* Mo5Ru (space group P4/mmm), on the lattice of Ta5Ru: DFT-r2SCAN mean density of states in a window of roughly ±0.2 eV centred on E<sub>F</sub> 1.056 states/eV per atom, unscreened plasma energy averaged over polarisation directions 4.720 eV, ω<sub>p</sub> (basal plane) 4.940 eV, c-axis unscreened plasma energy 4.245 eV, (ρλ)_avg over directions 9.099 10⁻¹⁶ Ω m², basal-plane resistivity scaling figure of merit (ρ<sub>0λ</sub>) 8.025 10⁻¹⁶ Ω m²
* In<sub>12</sub>Mn (space group Im-3): AM05 mean density of states in a window of roughly ±0.4 eV centred on E<sub>F</sub> 0.502 states/eV per atom, spin polarization ratio near the Fermi energy -15.88 %, maximum local spin moment 3.493 μB
* wurtz-stannite Ag<sub>2</sub>S<sub>4</sub>SiZn: SevenNet-l3i5 (machine-learned potential) lowest q = 0 optical phonon frequency ν<sub>opt</sub> (minus sign if imaginary) 31.88 1/cm
* BaGe<sub>4</sub>LaNi<sub>2</sub>Ru<sub>2</sub> (space group C222): DFT-HSE06 volume 19 Å³/atom
* Ge<sub>3</sub>HfO<sub>12</sub>Sr<sub>4</sub> (space group P-1): DFT-r2SCAN volume 12 Å³/atom
* Cs<sub>2</sub>NbRbSe<sub>3</sub>Te (space group Cm): DFT-PBEsol electron effective mass 1.15 m_0
* SrHfP2O8 (space group P-3): DFT-HSE06 (remark: without LO-TO splitting) maximum zone-center phonon frequency (no LO-TO splitting) 1237 1/cm
* Cu<sub>2</sub>HfRb<sub>2</sub>S<sub>4</sub> (space group C222): HISS+SOC volume 25 Å³/atom
* Mg3Hf2TiIr3Al3 (space group Imm2), +1.5% biaxial strain in the (001) plane, other dimensions held: DFT-PBEsol ΔE vs. the undeformed cell 7.071 meV per atom, mean biaxial stress (tension positive) 4.639 GPa
* N<sub>2</sub>SSnY<sub>4</sub> (space group P-6m2): PET-MAD-S 1.6 (machine-learned potential) shear modulus (VRH average) 69.03 GPa, E<sub>Hill</sub> 168.8 GPa, single-crystal elastic constant C11 181.7 GPa, single-crystal elastic constant C12 60.37 GPa, single-crystal elastic constant C13 55.35 GPa, single-crystal elastic constant C33 209.3 GPa
* CaMg<sub>2</sub>O<sub>8</sub>P<sub>2</sub> (space group P-3): DFT-r2SCAN total (electronic + ionic) dielectric constant 7
* Ge<sub>4</sub>O<sub>9</sub>Sr (space group C2): HISS (remark: without LO-TO splitting) maximum zone-center phonon frequency (no LO-TO splitting) 952 1/cm
* Ba<sub>6</sub>Se<sub>8</sub>Zr (space group Fm-3m): PET-OMAD-S+D3(BJ) (machine-learned potential) shear modulus (VRH average) 21.60 GPa, E<sub>Hill</sub> 54.74 GPa, single-crystal elastic constant C11 91.41 GPa, single-crystal elastic constant C12 13.14 GPa, single-crystal elastic constant C44 14.18 GPa, highest Γ-point phonon frequency of the simulation cell 166.6 1/cm
* pyrochlore O<sub>7</sub>Sc<sub>2</sub>Si<sub>2</sub> (space group Fd-3m): DFT-HSE06 a-axis lattice constant 9.269 angstrom, density ρ 4.304 g cm⁻³, average nearest-neighbor distance 1.840 angstrom, minimum distance from Sc to its nearest neighbors 2.007 angstrom, maximum first-shell Sc–neighbour separation r<sub>max</sub> 2.007 angstrom; vs measured: a = 9.287 Å (powder, X-ray diffraction), density 4.28 g/cm³ (pyrochlore)
* NbO<sub>5</sub>V (space group Pnma): DFT-PBEsol formation energy from the elements -2.6 eV atom⁻¹
* AgCuO<sub>10</sub>Se<sub>4</sub> (space group P-1): vdW-DF2 maximum local spin moment 0.000 μB
* NiPtSi (space group P4<sub>2</sub>/mmc): GAM mean density of states in a window of roughly ±0.2 eV centred on E<sub>F</sub> 0.555 states/eV per atom, shear modulus (VRH average) 49.51 GPa, E<sub>Hill</sub> 136.3 GPa, single-crystal elastic constant C11 267.1 GPa, single-crystal elastic constant C12 128.9 GPa, single-crystal elastic constant C13 153.1 GPa
* Al<sub>2</sub>InP<sub>2</sub>Sb (space group P3m1), +2.4% equibiaxial strain in (0001): DFT-HSE06 calculated bandgap energy 0.3 eV
* cubic Cu<sub>3</sub>N: SCAN volume 14 Å³/atom; vs measured: volume 13.87 Å³/atom (diffraction)
* BaFe<sub>2</sub>O<sub>6</sub> (space group P-31m): r²SCAN+SOC (remark: not the ground state) maximum local spin moment 2.462 μB, largest single-atom μ<sub>orb</sub> (magnitude) 0.003 μB
* HfSnTi (space group I4mm): DFT-r2SCAN mean density of states in a window of roughly ±0.2 eV centred on E<sub>F</sub> 0.775 states/eV per atom, mean Fermi velocity ⟨v<sub>F</sub>⟩ 2.310 10⁵ m/s, unscreened plasma energy averaged over polarisation directions 2.463 eV, ω<sub>p</sub> (basal plane) 2.058 eV, c-axis unscreened plasma energy 3.120 eV, (ρλ)_avg over directions 26.58 10⁻¹⁶ Ω m²
* CSnV<sub>2</sub> (space group R-3m): PBEsol+DMFT maximum long-time d-shell magnetic moment in the paramagnetic phase 0.255 μB, largest instantaneous d-electron local moment 1.826 μB, quasiparticle mass enhancement 1.263
* PtNi2Ge4 (space group R-3m): DFT-r2SCAN (remark: without LO-TO splitting) maximum zone-center phonon frequency (no LO-TO splitting) 260 1/cm
* Ni<sub>4</sub>Pt (space group I4/m), ε = -4.5% along [110], all other strain components zero: SevenNet-0 (machine-learned potential) (remark: without LO-TO splitting) maximum zone-center phonon frequency (no LO-TO splitting) 270 1/cm